Crystal, Symmetry, System, Functional, Remark, Result, experiment
HfPd2Co, P4/mmm, -, SCAN+rVV10, -, density of states within about 0.2 eV of the Fermi level 0.356 states/eV per atom; mean Fermi velocity 3.259 10⁵ m/s; spin polarisation near the Fermi level -87.05 %; largest spin moment on one atom 1.227 μB, -
ZrNb₂Ti₃Ge₂Si, "Amm2, No. 38", -1.2% isotropic strain within the (010) plane, r²SCAN, -, longest distance from Ge to its first shell of neighbours 2.810 Å; strain normal to the (010) plane 0.842 %, -
Hf₃Pt, "Pm3̄n, No. 223", at the lattice parameters of Ti₃Pt, PBEsol+SOC, -, density of states within about 0.2 eV of the Fermi level 0.884 states/eV per atom, -
Rb₃NaAu₂As₂, "Pm, No. 6", -, PBEsol+D3(BJ), -, calculated smallest direct gap 0.871 eV, -
SrHOBr, "P6₃mc, No. 186", -, r²SCAN, -, elastic constant C13 19.87 GPa; elastic constant C33 63.58 GPa; elastic constant C44 11.83 GPa; Poisson's ratio (Hill average) 0.311; longitudinal speed of sound in a polycrystal 3.927 km/s; transverse speed of sound in a polycrystal 2.055 km/s, -
Hf₂TiBi, "Cmcm, No. 63", -, PBEsol, -, volume 21.8 Å³ per atom, -
Ru₄CoPtAl₆, "P4/mmm, No. 123", -1% isotropic strain within the (001) plane, r²SCAN, -, strain normal to the (001) plane 0.828 %, -
molybdenum mononitride, "Pnma, No. 62", [001] axis strained uniaxially by -2.4%, HSE06, -, calculated band gap 0.00 eV, "unstrained MoN (phase not stated): band gap = 0 eV (a metal, no gap)"
Nb2SSeTe2, P3m1, -, HISS+SOC, -, calculated band gap 0.00 eV, -
Ba₂GaNbO₆, "P4/mmm, No. 123", [100] axis strained uniaxially by -0.8%, HSE06, doubtful, mean electron mass 0.44 electron masses, -
MgHg2S3, Cm, Cm order, PBEsol, -, volume 24.5 Å³ per atom, -
Mn₂Rh₃As, "P3̄m1, No. 164", -, TM, -, net moment 1.65 μB per atom, -
MnNi₆In, "P4/mmm, No. 123", -, PBEsol, -, volume 11.6 Å³ per atom, -
InGa3Te2Se2, Cm, -2% uniaxial strain along [010], HSE06+D3, -, lattice constant a 17.33 Å; lattice constant b 3.899 Å; lattice constant c 6.928 Å; density 5.286 g/cm³; mean distance to the nearest neighbour 2.539 Å; shortest distance from Ga to its first shell of neighbours 2.479 Å, -
hafnium silicon telluride, "P4/nmm, No. 129", at the lattice parameters of HfSiSe, PET-MAD-S 1.6 (machine-learned potential), -, elastic constant C44 115.7 GPa; Poisson's ratio (Hill average) 0.265; longitudinal speed of sound in a polycrystal 4.932 km/s; transverse speed of sound in a polycrystal 2.788 km/s; elastic Debye temperature 349.3 K, -
manganese mononitride, "I4/mmm, No. 139", +1% isotropic strain within the (100) plane, PET-OMat-S (machine-learned potential), -, volume 8.6 Å³ per atom, -
TiCoNiCu, "Pmmm, No. 47", -, HSE06, -, energy of formation -0.08 eV per atom, -
ZrMo3Se6Te2, P3m1, -, MS-PBEl, -, density of states within about 0.4 eV of the Fermi level 0.509 states/eV per atom, -
SrCaMo₂O₈, "I4̄, No. 82", -, r²SCAN, -, onset of strong absorption (10 per μm) 4.372 eV; reflectance at 589 nm 13.83 %; refractive index at 589 nm 2.184; extinction coefficient at 589 nm 0.000; refractive index at 193 nm 2.092, -
Na₂Hg₂GeSn, "P6̄m2, No. 187", -, HSE06, -, density of states within about 0.2 eV of the Fermi level 0.245 states/eV per atom, -
Ba₃ScBi₂O₉, "P3̄m1, No. 164", -, MACE-MPA-0 (machine-learned potential), without LO-TO splitting, top optical phonon 662 cm⁻¹, -
CTe2, P42/mnm, at 2 GPa, r²SCAN+rVV10, -, volume 29.9 Å³ per atom, -
cubic lanthanum aluminium oxide, -, -, revM06, -, calculated band gap 6.77 eV, "LaAlO3 (R-3c): band gap = 5.6 eV (single crystal, optical measurement)"
indium monoantimonide, "Cmcm, No. 63", -, PBEsol, -, density of states within about 0.4 eV of the Fermi level 0.380 states/eV per atom, -
Ta₅W₃, "P4/mmm, No. 123", [001] axis strained uniaxially by -1.6%, r²SCAN, -, mean transverse strain 0.598 %, -
Ti₃Cu₄, "I4/mmm, No. 139", +1.2% isotropic strain within the (001) plane, r²SCAN, -, volume 13.9 Å³ per atom, unstrained Ti3Cu4 (I4/mmm): volume = 13.86 Å³/atom (diffraction)
La₄Cu₄O₄SSe₃, "P4mm, No. 99", [110] axis strained uniaxially by +0.8%, HSE06, -, calculated band gap 2.76 eV, -
Pb₂AlNbO₆, "Fm3̄m, No. 225", at the lattice parameters of Ba₂AlNbO₆, PBEsol, -, elastic constant C44 100.3 GPa; Poisson's ratio (Hill average) 0.273; longitudinal speed of sound in a polycrystal 5.582 km/s; transverse speed of sound in a polycrystal 3.122 km/s; elastic Debye temperature 446.0 K, -
HfZrMo₄O₁₆, "C2, No. 5", +0.5% isotropic strain within the (001) plane, PBEsol, doubtful, hole mass (harmonic mean over directions) 2.085 m_e, -
ordered Ge₀.₂Si₀.₈C, "Cm, No. 8", -, HSE06@PBE, -, calculated smallest direct gap 2.941 eV, -
Cu2ZnGeSe4, Ama2, -, HSE06, doubtful: it includes the strain energy of another functional's geometry, energy relative to the I-42m order 2.473 meV/atom, -
VFe₂Ni₃, "P4/mmm, No. 123", "+2.4% (001) biaxial strain, out-of-plane dimension fixed", PBEsol, -, mean distance to the nearest neighbour 2.518 Å; shortest distance from Ni to its first shell of neighbours 2.510 Å; longest distance from Ni to its first shell of neighbours 2.567 Å, -